Simulation summary

r2SCAN meta-GGA run on Nb2Si3C5 (space group R3m) finished: near-Fermi-level density of states (DOS, window half-width ≈ 0.2 eV) = 0.198 states/eV per atom
DFT (PBEsol) run on HfPtSi (space group Pnma), +3% uniaxial strain along [001] finished: cell length a = 6.489 angstrom, lattice constant b = 3.835 angstrom, unit-cell parameter c = 7.737 angstrom, ρ = 13.86 g/cm^3, mean NN distance = 2.568 angstrom, minimum first-shell distance around Si = 2.493 angstrom [observed: HfPtSi (Pnma): a = 6.549, b = 3.883, c = 7.506 Å (diffraction, on the paper's own axes)]
DFT (PBE) run on Sr4RhNbO8 (space group C2/m) finished: volume = 14.7 Å³/atom
rev-vdW-DF2 run on MnNbSe4 (manganese niobium selenide) (space group P-6m2, hexagonal) finished: near-Fermi-level density of states (DOS, window half-width ≈ 0.2 eV) = 0.848 states/eV per atom, spin polarisation near the Fermi level = -25.94 %, largest atomic spin magnetic moment = 2.464 μB
DFT-LDA run on ordered Sn0.5Ge0.5Se0.5Te0.5, sheet, uniaxial Δa/a_0 = -0.8%, with a the shortest lattice vector finished: energy relative to the unstrained structure = 0.264 meV per atom, uniaxial stress (tension positive) = -0.459 N/m
DFT (PBE) run on palladium monosilicide (PdSi) (space group Fm-3m, cubic), under 1.5 GPa finished: near-Fermi-level density of states (DOS, window half-width ≈ 0.2 eV) = 0.535 states/eV per atom, mean magnitude of the group velocity on the Fermi surface = 9.446 10⁵ m/s
rev-vdW-DF2 run on ordered MoS1.5Se0.5 (space group P21/m, monoclinic), (001) biaxial strain, ε = +2.4% finished: computed band gap = 0.57 eV [observed: MoS1.5Se0.5 (alloy, P63/mmc): optical gap 1.79 eV (1 layer, photoluminescence)]
DFT (PBEsol) run on Co-Ag-Al compound Co3Ag3Al2 (space group Fmmm, orthorhombic) finished: volume = 13.4 Å³/atom
DFT (PBE) run on Pt2Al3 (space group P-3m1), at 4 GPa finished: computed band gap = 0.00 eV
LAK run on TaSiGe2 (space group R3m) (remark: doubtful: it includes the strain energy of another functional's geometry) finished: heat of formation = 0.64 eV per atom
r2SCAN meta-GGA run on ordered Sc0.8Ga0.2N (space group R-3m, rhombohedral), at the lattice parameters of Sc4InN5 finished: electron band mass = 0.37 mₑ
DFT (PBEsol) run on ordered GaP0.5As0.5 (space group Pmn21, orthorhombic), (001) biaxial strain, ε = +1% (remark: without LO-TO splitting) finished: highest-frequency Γ mode without LO–TO splitting = 358 cm-1
MACE-MPA-0 (machine-learned potential) run on wurtzite gallium antimonide (remark: without LO-TO splitting) finished: highest-frequency Γ mode without LO–TO splitting = 203 cm-1 [observed: GaSb (zinc blende, F-43m): highest zone-centre phonon 225.6 cm⁻¹ (Raman scattering)]
r2SCAN meta-GGA run on La3Mn3Al2C2 (lanthanum manganese aluminum carbide) (space group P-4m2, tetragonal), under 12 GPa finished: magnetization M = 0.88 μB per atom
DFT-LDA run on Pt4S3Se3Te2 (space group Pm) finished: volume = 20.3 Å³/atom
DFT (PBEsol) run on tantalum pentoxide (Ta2O5) (space group I4/mmm, tetragonal), under 2.5 GPa finished: computed band gap = 1.71 eV [observed: Ta2O5 (phase not stated) at ambient pressure: band gap 4.0 eV]
DFT-LDA run on lead titanate (PbTiO3) (space group P4mm, tetragonal) (remark: without LO-TO splitting) finished: highest-frequency Γ mode without LO–TO splitting = 615 cm-1 [observed: highest zone-centre phonon 794 cm⁻¹ (tetragonal, single crystal, A1(LO3) mode, Raman)]
DFT (PBEsol) run on EuGe2-type CaSi2 (space group P-3m1), -2.25% biaxial strain in the (11-20) plane finished: out-of-plane strain normal to (11-20) = 1.721 %
MACE-MPA-0 (machine-learned potential) run on CrMoN2 (chromium molybdenum nitride) (space group P63/mmc, hexagonal) finished: volume = 9.3 Å³/atom
PW91 run on KAsO2 (space group Pbcm), -1% biaxial strain in the (100) plane finished: volume = 19.2 Å³/atom [observed: unstrained KAsO2 (Pbcm): volume 18.03 Å³/atom (diffraction)]
r2SCAN meta-GGA run on GeO4Sn2Zn, sheet finished: lowest zone-centre optic mode frequency (negative when imaginary) = -143.4 cm-1
revPBE run on HfCo3C2 (hafnium cobalt carbide) (space group P6/mmm, hexagonal), at the lattice parameters of HfCo3B2 finished: near-Fermi-level density of states (DOS, window half-width ≈ 0.2 eV) = 0.710 states/eV per atom, largest atomic spin magnetic moment = 0.001 μB
PW91 run on ZrCuSi2 (zirconium copper silicide) (space group P4/nmm, tetragonal), (001) plane strained biaxially by -3%, remaining dimensions unchanged finished: near-Fermi-level density of states (DOS, window half-width ≈ 0.2 eV) = 0.361 states/eV per atom
AM05 run on ordered MgGe0.5Sn0.5O3 (space group Cc, monoclinic), (100) plane strained biaxially by +1.5%, remaining dimensions unchanged finished: electron band mass = 0.36 mₑ